At the r²SCAN level, hexagonal NiO3Sr [P63/mmc] (at 9 GPa) (remark: doubtful: two programs disagree under PBEsol) shows a reflectance at 589 nm of 35.75 %, a refractive index at 589 nm of 3.940, an extinction coefficient at 589 nm of 0.353 and an extinction coefficient at 193 nm of 0.838.

According to LDA, HfFe4Zr [F-43m] (-2% uniaxial strain along [001]) has a density of states within about 0.2 eV of the Fermi level of 1.361 states/eV per atom, a spin polarisation near the Fermi level of -23.08 % and a largest spin moment on one atom of 1.072 μB.

According to HSE06, Rh6Pt [C2/m] has a bulk modulus of 291 GPa.

In experiments on LuTe (Fm-3m), the volume is 26.48 Å³/atom (diffraction). At the r²SCAN level, LuTe [P-6m2] shows a volume of 27.6 Å³/atom.

According to r²SCAN, HfWO5 [Pm] (+1% biaxial strain in the (001) plane) has an energy relative to the unstrained cell of 3.044 meV/atom and a mean in-plane stress, positive in tension of 4.103 GPa.

According to PBEsol, CoSb2-type IrN2 ((100) plane strained biaxially by -2.25%, remaining dimensions unchanged) has a hole mass (harmonic mean over directions) of 0.428 m_e and a mean in-plane stress, positive in tension of -26.06 GPa.

At the HSE06 level, ordered InP0.5Sb0.5 [P-4m2] (at 6 GPa) shows a calculated band gap of 0.00 eV.

At the r2SCANh level, Pb5S2SeTe2 [I4mm] ((110) plane strained biaxially by +3%, remaining dimensions unchanged) shows a calculated smallest direct gap of 1.385 eV.

According to PBEsol, a 2D sheet of ordered Hf0.8Zr0.2Se2 (remark: doubtful: the result may have an error that comes from the set-up or the analysis) has an electron effective mass of 0.31 m_e.

According to r²SCAN, Cd2HgS4Zn [Pm] (under biaxial strain of -1.5% in the (001) plane) has an electron effective mass of 0.14 m_e.

According to PET-OMat-S (machine-learned potential), BaFeLa2 [R-3m] has a volume of 36.8 Å³/atom.

When unstrained BNi2 (I4/mcm) is measured, the volume is 8.82 Å³/atom (diffraction). At the AM05 level, BNi2 [I4/mcm] (uniaxial strain ε = +1% along [001]) shows a volume of 8.5 Å³/atom.

At the optB88-vdW level, PtS6Zr2 [C2/m] (at 6 GPa) (remark: doubtful) shows an electron effective mass of 0.74 m_e.

According to PBEsol, CaBAsO5 [P3121] has a calculated band gap of 2.95 eV.

According to HSE06, Ag2AsMn2S6 [C2/m] (FM state) has a calculated band gap of 0.00 eV.

According to TASK, K2SSb2Se3 [P1] has a calculated band gap of 2.33 eV.